With GAM, we obtain for As1 Ga3 In1 Sb3 in P3m1 a formation energy of -0.12 eV/atom.

Calculations on B2 SrTe with PET-MAD-S 1.6 (machine-learned potential) yield a volume of 33.8 Å³/atom.

With PBEsol+DMFT, we obtain for Fe2 Ga2 S5 in P$\bar{3}$m1 (uniaxial strain ∥ [11$\bar{2}$0]: +1.2%) (remark: not the ground state) a largest lasting moment of a d shell in the paramagnet of 3.770 μB and a largest instantaneous moment of a d shell of 3.806 μB.

With r2SCAN, we obtain for Bi2 S3 Sb1 Sc6 in C2/m (uniaxial strain ∥ [010]: +1.6%) a longest distance from Sb to its first shell of neighbours of 2.919 Å and a mean transverse strain of -0.402 %.

Calculations on In1 Lu1 Nb2 O8 in Cm with PBEsol yield a bulk modulus of 157 GPa.

Calculations on Pt1 Rh1 Ta1 Zn1 in I$\bar{4}$m2 with vdW-DF yield a formation energy of -0.62 eV/atom.

Calculations on WPt5 in P-62m (+3% uniaxial strain along [1-100]) with PBEsol yield a theoretical band gap of 0.00 eV.

With MACE-MPA-0 (machine-learned potential), we obtain for SrLaPd6Au4 in Immm a formation energy of -0.55 eV/atom.

With HSE06, we obtain for Zr4CoPd in P4/mmm a volume of 19.5 Å³/atom.

Calculations on Li1 N1 O1 Ti1 in P$\bar{6}$m2 with SCAN yield a hole mass (harmonic mean over directions) of 1.136 m_e.

With AM05, we obtain for Mg1 Ti2 in C2/m (remark: doubtful: the average over energy may be far from the value at the Fermi level itself, and can even change the other way) a density of states within about 0.4 eV of the Fermi level of 0.753 states/eV per atom.

Calculations on Lu3O4Br in P4/mmm with PBEsol yield a volume of 15.9 Å³/atom.

With LDA, we obtain for NbRu2Ge in Fm-3m (on the lattice of HfRu2Ge) a theoretical band gap of 0.00 eV.

Calculations on In1 Sb1 in Cmcm with r2SCAN-L yield a density of states within about 0.4 eV of the Fermi level of 0.404 states/eV per atom.

Calculations on AlNi3Pt4 in I4/mmm with PBEsol yield a Poisson's ratio (Hill average) of 0.318, a longitudinal speed of sound in a polycrystal of 4.897 km/s, a transverse speed of sound in a polycrystal of 2.528 km/s and an elastic Debye temperature of 357.6 K.

Calculations on Ba10 La1 Mg1 in I4/mmm with PBEsol yield a density of states within about 0.4 eV of the Fermi level of 1.590 states/eV per atom.

Calculations on Al1 Ga2 Sb5 Tl2 in R3m with r2SCAN yield a volume of 32.2 Å³/atom.

Calculations on HfSiO4 in P-421m with r2SCAN (remark: without LO-TO splitting) yield a highest zone-center phonon of 888 cm-1. Experimentally, HfSiO4 (I41/amd) has a highest zone-centre phonon of 1018 cm⁻¹ (Raman spectroscopy).

Calculations on Ir2 Ni1 Ti3 Zn3 in P$\bar{6}$2m with MACE-MPA-0 (machine-learned potential) yield an elastic constant C44 of 47.66 GPa, a Poisson's ratio (Hill average) of 0.348, a longitudinal speed of sound in a polycrystal of 4.227 km/s, a transverse speed of sound in a polycrystal of 2.042 km/s and an elastic Debye temperature of 279.5 K.

Calculations on Ca1 Cl3 Cs1 in P4/mbm with evGW0@r2SCAN yield a theoretical band gap of 8.45 eV.

With HSE06, we obtain for C1 N3 V4 in P2/m (keeping the Nb$_4$CN$_3$ lattice) a theoretical band gap of 0.00 eV.

Calculations on In3 N7 Sc4 in Immm with PET-OMat-S+D3(BJ) (machine-learned potential) yield a formation energy of -1.13 eV/atom.

Calculations on Bi4 Cd1 Ge2 Zn1 in I$\bar{4}$ with PET-OMat-S (machine-learned potential) yield an elastic constant C44 of 15.18 GPa, a Poisson's ratio (Hill average) of 0.348, a longitudinal speed of sound in a polycrystal of 2.699 km/s, a transverse speed of sound in a polycrystal of 1.304 km/s and an elastic Debye temperature of 133.6 K.

Calculations on orthorhombic AgAlO$_2$ (ε$_{biax}$ = -1.2% in the (001) plane) with r2SCAN yield a lowest optical phonon at the zone centre (negative if imaginary) of 51.36 cm⁻¹, a mean electronic relative permittivity of 3.881 and a long-wavelength refractive index (mean over directions) of 1.970.

Calculations on In1 Sr4 Zn1 in P4/mmm with HSE06 yield a theoretical band gap of 0.00 eV.

With SevenNet-l3i5 (machine-learned potential), we obtain for SrMgAgAl2 in Imm2 a lowest optical phonon at the zone centre (negative if imaginary) of 79.54 cm⁻¹.

With PET-OMat-S (machine-learned potential), we obtain for Ba1 Nb2 O6 Sr1 in Fm$\bar{3}$m (under 7.5 GPa pressure) a lowest optical phonon at the zone centre (negative if imaginary) of 41.75 cm⁻¹.

Calculations on Hf2 La1 Na1 O6 in R3 with PBEsol yield a bulk modulus of 146 GPa.

Calculations on In1 Rh2 V2 Zn1 in P4mm with optB88-vdW yield a theoretical band gap of 0.00 eV.

Calculations on S2 Sn1 in Fd$\bar{3}$m with PBEsol yield a volume of 23.2 Å³/atom.

Calculations on TiCr2 in Fd-3m (+1.12% shear strain between [001] and [110]) with HSE06 yield a density of states within about 0.2 eV of the Fermi level of 0.330 states/eV per atom, an energy relative to the unstrained cell of 0.480 meV/atom and a shear stress of 1.087 GPa.

Calculations on Li1 Sc1 Se4 Zn2 in I$\bar{4}$2m (under 1.5 GPa pressure) with HSE06 yield a theoretical smallest direct gap of 3.310 eV.